DFT results

* Ba3SrZr2Sn2O12 in I4mm: MACE-MPA-0 (machine-learned potential) average volume per atom 14.9 Å³/atom
* In4Ga2P3As3 in No. 8, neutral arsenic vacancy (VAs) (next to 3 Ga and 1 In), 36-atom cell, μi = μi(pure element): r²SCAN+D4 (remark: doubtful: it includes the strain energy of another functional's geometry) ΔEf 3.16 eV
* TiW2(0001) slab in No. 164, film thickness 13.7 Å: LDA near-Fermi-level density of states (DOS, window half-width ≈ 0.2 eV) 0.967 states/eV per atom
* ordered GeS0.5Se0.5 in No. 26, 2D form, 3 monolayers: rev-vdW-DF2 (remark: doubtful) ionization potential 4.62 eV; vs expt.: GeS0.5Se0.5 (alloy, Pnma): ionisation energy = 5.6 eV (XPS)